Simulation summary

Compound; Symmetry; System; measured; Theory; Remark; E_vac − E_CBM [eV]
TiZrSr2O6; I4/m, no. 87; (100) surface, film thickness 11.1 Å; -; r2SCAN+D3(BJ)-ATM; -; 2.9
zinc-blende boron monophosphide; F-43m, no. 216; (110) surface, film thickness 6.4 Å; -; HSE06@PBE; -; 4.8
ordered Ge0.25Si0.75; R3m, no. 160; (11-20) surface, slab thickness 3.9 Å, H-passivated; -; PBE; -; 2.9
GaAlAsSb; P3m1; (11-20) surface, 4.2 Å film; -; PBEsol; -; 3.8
BiSbSTe2; R3m; sheet, 1 layer; -; PBE+D3(BJ); doubtful; 4.0
ordered Sn0.5Ge0.5Se; P21/m, no. 11; two-dimensional (2D) nanosheet, 2-layer stack; -; LDA; -; 4.3
ZnPtAs2; R3m; (11-20) surface, 4.1 Å film; -; PBE; -; 4.3
wurtzite gallium(III) nitride; -; (10-10) surface, film thickness 11.2 Å; electron affinity 4.06 eV ((10-10) face, scanning tunnelling spectroscopy in vacuum); HSE06@PBE; -; 3.9
ordered Bi2S1.5Te1.5; C2/m, no. 12; two-dimensional (2D) nanosheet, 1L; -; LDA; -; 5.3
6H-zinc(II) sulfide; P63mc, no. 186; (10-10) surface, film thickness 10.9 Å; ZnS (phase not stated): electron affinity 3.82 eV (300 K); LDA; -; 4.3
ZnCdSSe; P3m1, no. 156; (11-20) surface, film thickness 8.2 Å; -; PBE; -; 4.1
Be3Zn3S4Se2; Cm; (010) surface, 16.8 Å film; -; HSE06@PBE; -; 3.0
Janus SnSSe; P3m1; sheet, 1 layer; -; PBE0@PBE; doubtful; 4.8
Sc2O3; P-3m1; (10-11) surface, 10.3 Å film; -; HSE06; -; 1.6
cubic Ag2O; Pn-3m; (111) surface, 5.4 Å film; -; WC; -; 4.6
rutile SnO2; P42/mnm; (110) surface, 10.1 Å film; SnO2 (P42/mnm): electron affinity 4.3 eV; LDA; -; 6.8
sphalerite zinc(II) selenide; -; (110) surface, film thickness 9.8 Å; electron affinity 4.12 eV ((110) face, photoemission ionisation energy minus band gap); PBE; -; 3.6
BiSb3S3Te3; Cm, no. 8; two-dimensional (2D) nanosheet, 2-layer stack; -; HSE06@PBE; doubtful: the step to a band edge, which was taken from another method's bands, may not hold here; 5.4
silver(I) sulfide; P43212, no. 96; (100) surface, film thickness 4.5 Å; Ag2S (P21/c): electron affinity 3.66 eV; r2SCAN+SOC; -; 4.3
InGaSb2; P3m1; (11-20) surface, 6.8 Å film; -; PBEsol+D3; -; 4.3
platinum(IV) sulfide; -; neutral Pt vacancy defect (VPt) in a sheet, biaxial strain ε_∥ = +2%, cell size 36 atoms; -; HSE06; -; 4.8
zinc-blende AlP; F-43m; (110) surface, 13.6 Å film; -; WC; -; 4.6
ordered GeSe0.5Te0.5; Cm, no. 8; (010) surface, film thickness 8.1 Å; -; HSE06@PBE; -; 3.9
ordered Ga0.2Al0.8Sb; R3m, no. 160; (11-20) surface, film thickness 8.7 Å; -; HSEsol; -; 4.0
GaBa3N3; P63/m, no. 176; (0001) surface, film thickness 11.4 Å; -; LAK; -; 2.1
AlInS3; R3c, no. 161; (11-20) surface, film thickness 9.4 Å; -; PBE0@PBE; -; 4.1
SnBiSbTe4; R3m; sheet, 1 layer; -; LDA; doubtful; 4.4
PbS; P63mc; (10-10) surface, 3.6 Å film; PbS (Fm-3m): electron affinity 4.6 eV (300 K); PW91; -; 3.5
ZrGeTe4; Cmc21, no. 36; two-dimensional (2D) nanosheet, 2-layer stack; -; PBE+D3(BJ); -; 4.2
2H-copper scandium oxide; P63/mmc, no. 194; (11-20) surface, film thickness 4.8 Å; -; PBE; -; 1.8
chalcopyrite AgInSe2; I-42d; (110) surface, 13.1 Å film; -; r²SCAN; -; 4.7
corundum-type indium sesquioxide; -; (10-11) surface, film thickness 4.6 Å; In2O3 (Ia-3): electron affinity 4.5 eV; PBE; -; 4.8